compound, symmetry, system, method, remark, result, lab value
tetragonal Ga2AlAs3, I-4m2, -, HSE06@PBE, -, calculated VBM–CBM gap 1.61 eV, -
TiTaRu2, P4/mmm, -, DFT-PBEsol, -, volume 14.8 Å3/atom, -
trigonal GaInBP3, P3m1, -, DFT-PBEsol, -, "softest optical mode frequency at q = 0 (negative if unstable) 55.68 1/cm; lattice thermal conductivity at 300 K, averaged over x, y and z 9.158 W/mK; lattice thermal conductivity perpendicular to the c axis at 300 K 9.274 W/mK; lattice contribution to the c-axis thermal conductivity at 300 K 8.926 W/mK; average κL at 300 K (isotopically pure) 9.271 W/mK", -
Pd (palladium), -, at 15 GPa, DFT-PBEsol, -, EPC constant λ 0.308; electron mean free path λ (300 K) 9.069 nm, -
rhombohedral InBPSb, R3m, "+3% biaxial strain in the (0001) plane, other dimensions held", DFT-PBEsol, -, strain energy 19.68 meV atom⁻¹; average in-plane stress (tensile positive) 4.745 GPa, -
hexagonal YAuGe, P6_3mc, -, DFT-r2SCAN, doubtful, density of electronic states g(E) within roughly 0.2 eV on either side of the Fermi level 0.126 states/eV per atom, -
vacancy-ordered double perovskite Cs2SnCl6, Fm-3m, "+1% biaxial strain in the (001) plane, other dimensions held", AM05, doubtful, hole effective mass mh* harmonically averaged over directions 2.229 m_0, -
AuAg2In, P-6m2, -, AM05, -, volume 18.3 Å3/atom, -
wurtzite magnesium monoxide, P6_3mc, on the lattice of ZnO, HSE06@PBE, -, calculated VBM–CBM gap 5.32 eV, "unstrained MgO (rock salt, Fm-3m): band gap = 7.7 eV"
tetragonal Na2HgO2, I4/mmm, at 7.5 GPa, DFT-r2SCAN, -, volume 13.6 Å3/atom, Na2HgO2 (I4/mmm) at ambient pressure: volume = 15.49 Å³/atom (diffraction)
ZrW2, Fd-3m, -1% biaxial strain in the (110) plane, DFT-PBEsol, -, resistivity ρ at 300 K 11.1 μΩ·cm, -
cubic Cs4HF3, Pm-3m, -, DFT-PBEsol, -, ΔEf -2.05 eV/atom, -